- K2PbSnP2 in P3m1: HSE12s calculated band gap 1.0 eV
- Mg3Zn3HfO8 in C2/m: r²SCAN+D3(BJ) energy of formation -2.5 eV/atom
- scrutinyite (PbO$_2$), +0.5% uniaxial strain along [100]: r2SCAN energy relative to the unstrained cell 0.100 meV/atom, uniaxial stress, positive in tension 0.477 GPa
- Pb2O3 in P21/c: PBEsol (remark: doubtful) static permittivity 30; vs observed: static permittivity 15 (powder, 300 K, dielectric measurement)
- BaRbCO$_3$F in P$\bar{6}$m2: r²SCAN+D3(BJ) (remark: without LO-TO splitting) top optical phonon 1416 cm-1
- ordered MoS$_{0.5}$Se$_{1.25}$Te$_{0.25}$ in P3m1, on the lattice of Ti4S2Se5Te: r²SCAN+rVV10 mean distance to the nearest neighbour 2.549 Å, mean distance from the Mo site to its 6 nearest neighbours 2.569 Å
- CdBe4S2Se3 in Imm2, -3% uniaxial strain along [010]: LDA volume 17 Å³/atom
- Sn$_3$WHf$_2$ in R$\bar{3}$m: r²SCAN+SOC volume 21 Å³/atom
- Ba$_2$TeI$_2$ in R$\bar{3}$m: optB88-vdW mean electron mass 0.67 m_e
- SnAgLi$_2$ in F$\bar{4}$3m: PET-OMAD-S (machine-learned potential) bulk modulus 52 GPa
- LuYGe$_2$O$_7$ in C2: r2SCAN density 5.706 g/cm³, mean distance to the nearest neighbour 1.833 Å, lattice constant a 6.940 Å, lattice constant b 9.047 Å, lattice constant c 4.941 Å, β of the conventional cell 102.1 °
- GaAl4N5 in Imm2: PBEsol volume 11 Å³/atom
- TaSnTiSe$_6$ in P3m1, -2% biaxial strain in the (10-10) plane: rVV10 lowest optical phonon at the zone centre (negative if imaginary) 22.15 cm⁻¹
- ordered Cs$_{0.5}$Rb$_{0.5}$PbBr$_3$ in Pmn2$_1$: DSH calculated band gap 4.6 eV
- OsSbS in P2$_1$/c, on the lattice of FeSbS: r2SCAN calculated smallest direct gap 1.749 eV; vs observed: unstrained OsSbS (P21/c): band gap 1.2 eV (powder, 300 K, handbook value)
- CsCl-type PdMn: HSE06 (remark: not the ground state; without LO-TO splitting) top optical phonon 196 cm-1
- LaMgGe$_2$ in P4/mmm, on the lattice of MgLaSn2: PBEsol density of states within about 0.2 eV of the Fermi level 0.580 states/eV per atom, mean Fermi velocity 6.328 10⁵ m/s
- In2S3 in C2/m, +3% biaxial strain in the (001) plane: r2SCAN energy relative to the unstrained cell 13.51 meV/atom, mean in-plane stress, positive in tension 2.892 GPa
- SrBa$_2$TeO$_6$ in R$\bar{3}$: PET-OMAD-S (machine-learned potential) volume 16 Å³/atom
- Ga5N4Sb in Imm2: HSE06 calculated band gap 0.0 eV
- Al$_4$Se$_3$Po$_2$ in C2/m: HSE06 energy of formation -0.5 eV/atom
- Si3C2Ge in I-4m2, -1.5% biaxial strain in the (100) plane: r2SCAN calculated band gap 0.0 eV
- ilmenite-type MnNiO3 in R-3, -3% biaxial strain in the (0001) plane: ωB97X largest spin moment on one atom 2.797 μB; vs observed: unstrained MnNiO3 (R-3): ordered moment 2.2 μB (for Mn, neutron diffraction)
- RuLu$_2$Ca in P4/mmm: r2SCAN phonon-limited resistivity at 300 K 10 μΩ cm
- SnKHI$_2$ in P2$_1$/m: rVV10 lowest optical phonon at the zone centre (negative if imaginary) 19.90 cm⁻¹
- AgAlTe2 in I-42d, +1.6% biaxial strain in the (110) plane, other dimensions held: PBEsol lowest optical phonon at the zone centre (negative if imaginary) 35.41 cm⁻¹
- Zn$_4$KP$_3$ in R$\bar{3}$m: HSE06 calculated smallest direct gap 1.351 eV
- CuIr in I4$_1$/amd: PBEsol (remark: without LO-TO splitting) top optical phonon 233 cm-1
- BN in P$\bar{6}$m2, at 3 GPa: rev-vdW-DF2 (remark: doubtful: two programs disagree under rev-vdW-DF2) mean lattice thermal conductivity at 300 K 282.4 W/(m K), lattice thermal conductivity across the c axis at 300 K 417.1 W/(m K), mean lattice thermal conductivity at 300 K with a single isotope of each element 338.2 W/(m K); vs observed: BN (cubic, F-43m) at ambient pressure: thermal conductivity 740 W/(m K) (296 K); BN (hexagonal, P63/mmc) at ambient pressure: thermal conductivity 400 W/(m K) (in the basal plane, 298 K, bulk, approximate)
- hexagonal close-packed Al, +1.6% uniaxial strain along [0001]: vdW-DF2 calculated band gap 0.0 eV; vs observed: unstrained Al (phase not stated): band gap 0 eV (a metal, no gap)
- ordered Zn$_{1.5}$Cd$_{0.5}$OS in C2: r2SCAN mean electron mass 0.16 m_e
- TiAuZn2 in P4/mmm: r2SCAN resistivity times mean free path, ρλ (in the basal plane) 6.754 10⁻¹⁶ Ω m², resistivity times mean free path, ρλ (along c) 14.35 10⁻¹⁶ Ω m²